First-principles data

## EuCdGeS4 (Ama2)
r2SCAN+D4 results
length of lattice vector a: 10.164 Å
b-axis length: 10.090 Å
cell length c: 6.454 Å

## Cu3N (Pm-3m)
B3LYP results
remark: the highest polar mode's
Γ-point TO mode frequency: 615 1/cm

## Fe3Al2Si3O12 (Ia-3d)
AM05 results
site-resolved spin magnetic moment of Fe: 3.44 μB

## HfMo2 (Fd-3m)
DFT-PBE results
V/N: 18.1 Å3/atom
measured: volume = 17.93 Å³/atom (diffraction)

## inyoite (CaB3O3(OH)5·4H2O)
optB86b-vdW results
remark: it relaxed far from the starting structure
bulk modulus K: 34 GPa

## Hg3AsS4Br (P6_3mc)
r2SCAN+D3 results
formation energy from the elements: -0.29 eV atom⁻¹

## orthorhombic K3SbS4
r2SCAN+D4 results
remark: without LO-TO splitting
maximum zone-center phonon frequency (no LO-TO splitting): 378 1/cm
measured: highest zone-centre phonon = 390 cm⁻¹ (powder, Raman)

## Cs2CrO4 (Pnma)
DFT-r2SCAN results
V/N: 21.3 Å3/atom
measured: volume = 20.71 Å³/atom (diffraction)

## SrB4O7 (Pmn2_1), r2SCAN-optimized structure
RPA results
cohesive energy: 6.30 eV atom⁻¹

## SmRh2 (Fd-3m)
r2SCAN+D4 results
length of lattice vector a: 7.529 Å
measured: a = 7.539 Å (MgCu2 type)

## 9R-BaRuO3 (R-3m)
r2SCAN, harmonic results
remark: the same as without the splitting, since it is a metal in r²SCAN
highest zone-centre mode frequency (LO/TO splitting included): 640 1/cm

## KInS2 (C2/c)
DFT-PBE results
formation energy from the elements: -0.96 eV atom⁻¹

## Cs2CuNbSe4 (Fddd)
r2SCAN+rVV10 results
calculated bandgap energy: 1.87 eV

## KB6 (Pm-3m)
SCAN results
formation energy from the elements: -0.07 eV atom⁻¹

## FeOCl (Pmmn)
r2SCAN+U+rVV10 results
remark: in its own antiferromagnetic order
total magnetic moment per atom: 0.00 μB/atom

## Fe2Ge3 (P-4c2)
vdW-DF-cx results
formation energy from the elements: -0.20 eV atom⁻¹